Calculated properties

PdScF₆ (No. 2) was studied in DFT-HSE06 (remark: without LO-TO splitting), where its top zone-centre optical mode equals 631 1/cm. MoGe2C3 (P3m1) was studied in DFT-HSE06 (remark: without LO-TO splitting), where its top zone-centre optical mode equals 738 1/cm. SnTe₂ (No. 164) was studied in rVV10 (remark: without LO-TO splitting), where its top zone-centre optical mode equals 128 1/cm. Within DFT-HSE06, BaSbO₃ (No. 148) (biaxially strained by -2.25% in the (112̄0) plane, cell otherwise fixed) (remark: without LO-TO splitting) is found to have a top zone-centre optical mode of 682 1/cm. When unstrained BaSbO3 (breathing-distorted cubic perovskite, Fm-3m) is measured, the highest zone-centre phonon is 672 cm⁻¹ (powder, Raman scattering). Within DFT-PBEsol, In₂CaS₃O (No. 8) (remark: without LO-TO splitting) is found to have a top zone-centre optical mode of 457 1/cm. Within DFT-PBEsol, LiCsS (No. 194) (remark: without LO-TO splitting) is found to have a top zone-centre optical mode of 359 1/cm. NaPS₃ (No. 71) was studied in DFT-PBEsol (remark: without LO-TO splitting), where its top zone-centre optical mode equals 646 1/cm. Within DFT-PBEsol, ordered Ge₀.₂₅Sn₀.₇₅ (No. 122) (remark: without LO-TO splitting) is found to have a top zone-centre optical mode of 220 1/cm.